| Compound | Space group | Method | Result | measured |
|---|---|---|---|---|
| GaSnSr | #156 | r2SCAN | states at the Fermi level 0.37 per eV per atom | - |
| ordered Ba0.25Sr0.75TiO3 | #123 | GW (G0W0 from r²SCAN) | quasiparticle weight at valence top 0.73; quasiparticle weight at conduction bottom 0.75; calculated band gap with spin-orbit coupling 3.56 eV | Ba0.25Sr0.75TiO3 (alloy, Pm-3m): band gap = 3.4 eV (film, UV-vis spectrophotometry) |
| C5H5CoN2S2 | #14 | r²SCAN+rVV10 | electron density of states mass 8.6 m_e; effective density of conduction states at 300 K 6.4e+20 per cm³; distance to the next conduction band 0.00 eV; hole mass 6.8 m_e; hole density of states mass 7.8 m_e; effective density of valence states at 300 K 5.5e+20 per cm³ | - |
| Pt5Sr2Zn5 | #47 | r2SCAN | reflectance (450 nm) 50 %; reflectance (550 nm) 59 %; reflectance (633 nm) 62 %; reflectance (650 nm) 62 % | - |
| Au2Ga3Sr3 | #63 | r2SCAN | reflectance (450 nm) 55 %; reflectance (550 nm) 59 %; reflectance (633 nm) 61 %; reflectance (650 nm) 61 % | - |
| Sc5Sn2Bi2 | Cmce | r2SCAN | mean Bader charge (Sc) 1.45 e; mean Bader charge (Sn) -1.91 e; mean Bader charge (Bi) -1.72 e | - |
| BCsGd2Na2O11P2 | #63 | r2SCAN | mean Bader charge (Cs) 0.91 e; mean Bader charge (Na) 0.90 e; mean Bader charge (Gd) 2.24 e; mean Bader charge (B) 2.40 e; mean Bader charge (P) 3.87 e; mean Bader charge (O) -1.57 e | - |
| Al4CoSc5 | #123 | r2SCAN | permittivity at 633 nm (ε1) 3.2; permittivity at 633 nm (ε2) 25 | - |